crystal	space group	case	method	bulk modulus B_0 [GPa]	experiment
fluorite-type CoSi2	Fm-3m	-	DFT-r2SCAN	198	CoSi2 (Fm-3m): bulk modulus 158 GPa (298 K, 660 A film on Si(100), from fitted C11 and C12, Brillouin scattering)
ScHfRh6Be	#216	-	DFT-r2SCAN	211	-
Co2AlGe2	#164	-	DFT-r2SCAN	153	-
BaSrOs2O6	P4/mmm	-	DFT-r2SCAN	199	-
Au3Zn	#221	-	DFT-r2SCAN	147	-
BaOs2Ge2	#139	-	DFT-r2SCAN	72	-
NaGa2H7	#167	-	DFT-r2SCAN	7	-
Pr2FeCrO6	#14	-	DFT-r2SCAN	184	-
RbTi3O5N	#12	-	r²SCAN+rVV10	79	-
MgIrSb	#216	-	DFT-r2SCAN	122	-
RbAgCl2	Pa-3	-	DFT-r2SCAN	10	-
Tl2C15F2	#1	-	r²SCAN+rVV10	101	-
TmB2C2	#127	-	DFT-PBE	185	-
HfFe2P2	I4/mmm	-	DFT-r2SCAN	232	-
LaYZn2Si2	I-4m2	no spin	DFT-r2SCAN	86	-
rock-salt thorium monocarbide	-	-	DFT-r2SCAN	139	bulk modulus 109 GPa
TaCrGe	#129	-	DFT-r2SCAN	167	-
LiOs2B	#194	-	DFT-r2SCAN	150	-
Cs2AgLaF6	Fm-3m	-	DFT-r2SCAN	41	-
Ti3Cu	Pm-3m	-	DFT-r2SCAN	123	-
GdMgAg2	Fm-3m	-	r²SCAN+rVV10	72	-
NiPdS2	P-4m2	-	DFT-r2SCAN	112	-
Li3OsIr2	#194	-	DFT-r2SCAN	160	-
WFeB	Pnma	-	DFT-r2SCAN	286	-
BaBe2As2	#164	-	DFT-r2SCAN	64	-
aluminium fluoride	#204	-	DFT-r2SCAN	54	AlF3 (R-3c): bulk modulus 53.06 GPa (powder, 295 K, diamond-anvil X-ray diffraction)
CsSn2Br5	I4/mcm	-	r²SCAN+rVV10	14	-
UGa2Al	#123	-	DFT-r2SCAN	92	-
lithium fluoroborate	#121	-	r²SCAN+rVV10	34	-
disilicon dinitride oxide	#36	-	DFT-r2SCAN	95	-
Eu2RhSi3	#20	-	DFT-r2SCAN	85	-
NbNi2Be3	#191	-	DFT-r2SCAN	190	-